| Compound | Symmetry | System | Theory | Result | experimental value |
|---|---|---|---|---|---|
| tetragonal CdMg4O5 | I-4m2, tetragonal | -1.6% biaxial strain parallel to (001) | DFT-PBEsol | lowest optical phonon at the zone centre (negative if imaginary) 71.18 cm⁻¹; mean electronic relative permittivity 3.557; long-wavelength refractive index (mean over directions) 1.886 | - |
| cubic Ga3AlN4 | P-43m, cubic | +0.5% uniaxial deformation along [111] | HSE06@PBE | calculated band gap 3.4 eV | Al0.25Ga0.75N (alloy, amorphous): optical gap 4.1 eV (film, from transmission cutoff near 300 nm, UV-visible transmission) |
| L12 LaPd3 | Pm-3m, cubic | -3% biaxial strain parallel to (001) | DFT (r2SCAN) | volume 18 Å³/atom | unstrained LaPd3 (Pm-3m): volume 18.85 Å³/atom (diffraction) |
| rhombohedral La2CdMnO6 | R-3, rhombohedral | - | PBE+U | magnetic moment 0.3 μB/atom | - |
| rhombohedral Y2Sc3In2N7 | R3m, rhombohedral | -0.5% biaxial strain parallel to (0001) | DFT-PBEsol | lattice constant a 3.281 Å; lattice constant c 55.72 Å; density 6.142 g/cm³; mean distance to the nearest neighbour 2.288 Å; shortest distance from In to its first shell of neighbours 2.319 Å; longest distance from In to its first shell of neighbours 2.335 Å | - |
| cubic germanium telluride | - | - | DFT-PBE | density 6.126 g/cm³; mean distance to the nearest neighbour 3.005 Å; lattice constant a 6.010 Å; mean distance from the Te site to its 6 nearest neighbours 3.005 Å | density 6.14 g/cm³ (halite), a = 6 Å (cubic rock-salt) |
| quartz (silica) | P3_221, trigonal | - | DFT-PBE | calculated band gap 5.6 eV | band gap 9.0 eV (quartz, approximate) |
| TeMoO6 | Pmm2 | - | DFT-PBEsol | density 4.845 g/cm³; mean distance to the nearest neighbour 1.853 Å; lattice constant a 3.777 Å; lattice constant b 7.544 Å; lattice constant c 3.843 Å; mean distance from the Te site to its 5 nearest neighbours 1.900 Å | - |
| Ga4S3Te3 | Immm | at 2 GPa | DFT (LDA) | density of states within about 0.2 eV of the Fermi level 0.380 states/eV per atom | - |
| Sn2Ge3Si3 | Cm | - | PET-OMat-S (machine-learned potential) | elastic Debye temperature 320.6 K | - |
| hexagonal tungsten mononitride (WN) | P6_3mc, hexagonal | - | PET-OMat-S (machine-learned potential) | volume 12 Å³/atom | WN (P-6m2): volume 10.23 Å³/atom (diffraction) |
| Fe2CoNi | Pmmm | +1% biaxial strain in the (100) plane | DFT-PBEsol | density of states within about 0.2 eV of the Fermi level 1.045 states/eV per atom; mean Fermi velocity 2.917 10⁵ m/s; spin polarisation near the Fermi level -47.33 %; largest spin moment on one atom 2.511 μB; energy relative to the unstrained cell 2.424 meV/atom; mean in-plane stress, positive in tension 3.773 GPa | - |